At the r2SCAN+rVV10 level, LiCa₂InAs₂Te (C2/m) shows a volume of 25 Å³ per atom.
At the HSE level, RbAgGeF₆ (P6₃mc) shows a volume of 20 Å³ per atom.
According to r²SCAN, Pd3Au3Zn2Al4 (P4/mmm) has a volume of 15 Å³ per atom.
According to HSEsol, Cu₁₆CdZn₇Si₇PoTe₃₂ (P4̄2m) has a volume of 27 Å³ per atom.
At the r²SCAN level, HfTa₂ (C2/m) shows a volume of 19 Å³ per atom.
At the r²SCAN level, CuSe (P3̄m1) shows a volume of 20 Å³ per atom. In the lab, CuSe (P63/mmc) shows a volume of 19.31 Å³/atom (diffraction).
At the r²SCAN level, Sr₆Pb₂O (Fm3̄m) shows a volume of 33 Å³ per atom.
According to r2SCAN+U, MoTeO₆ (P321) has a volume of 14 Å³ per atom.
At the r²SCAN level, CsCaPO₄ (I4̄) shows a volume of 21 Å³ per atom.
At the GGA-PBEsol level, K₅Pd₇Sc₅Te₁₉ (P3m1) shows a volume of 27 Å³ per atom.
At the r²SCAN level, AgF₃ (P3₂21) shows a volume of 14 Å³ per atom.
At the r2SCAN+rVV10 level, Hf₂Si₂TeSe (P4mm) shows a volume of 20 Å³ per atom.
According to r²SCAN, LiReO₄ (C2/m) has a volume of 14 Å³ per atom. When LiReO4 (P-1) is measured, the volume is 14.47 Å³/atom (diffraction).
According to r²SCAN, Sn₄Ir₃O₁₄ (Cmmm) has a volume of 11 Å³ per atom.
According to r²SCAN, AgPt₅F₂₈ (P1̄) has a volume of 16 Å³ per atom.
At the r²SCAN level, HfZrWC₃ (P6₃mc) shows a volume of 12 Å³ per atom.
According to r2SCAN+rVV10, Bi₇RuO₈(NO₃)₈ (P2) has a volume of 12 Å³ per atom.
According to r2SCAN+U, Cu₂NiMn₃O₈ (Cm) has a volume of 10 Å³ per atom.
According to r²SCAN, Hf₂TaO₂N₃ (Cmcm) has a volume of 13 Å³ per atom.
According to r²SCAN, LuPaO₄ (P4/mmm) has a volume of 13 Å³ per atom.
At the HSE level, Cu₃Mg₂SbO₆ (C2/m) shows a volume of 12 Å³ per atom.
At the r²SCAN level, CsV4O8 (Cm) shows a volume of 16 Å³ per atom.
At the r2SCAN+rVV10 level, W7MoSe16 (P-6m2) shows a volume of 21 Å³ per atom.
At the r²SCAN level, TiGe₂N₄ (P2₁/m) shows a volume of 13 Å³ per atom.